First-principles data

PBE run on ScCu2InO4 (space group P-3m1) (remark: doubtful) finished: ⟨ε_∞⟩ = 5.657, isotropically averaged refractive index n(λ → ∞) = 2.378
LDA run on aluminum arsenide (AlAs) (space group F-43m, No. 216), constrained to the AlP lattice finished: ⟨ε_∞⟩ = 9.030, isotropically averaged refractive index n(λ → ∞) = 3.005, birefringence (n_e − n_o) = 0.000 [experiment: unstrained AlAs (F-43m): electronic permittivity = 8.16 (300 K), refractive index = 2.97 (300 K)]
PBEsol run on Ga7BP8 (space group Pm) (remark: doubtful) finished: ⟨ε_∞⟩ = 10.74, isotropically averaged refractive index n(λ → ∞) = 3.277
PBE+D3(BJ) run on 3C-SiC (space group F-43m), +1% biaxial strain in the (001) plane, other dimensions held finished: ⟨ε_∞⟩ = 7.001, isotropically averaged refractive index n(λ → ∞) = 2.646, birefringence (n_e − n_o) = -0.009 [experiment: unstrained SiC (F-43m): electronic permittivity = 6.52; unstrained SiC (beta, F-43m): refractive index = 2.66 (at 568 nm); unstrained SiC (moissanite, P63mc): size of the birefringence = 0.043 (synthetic)]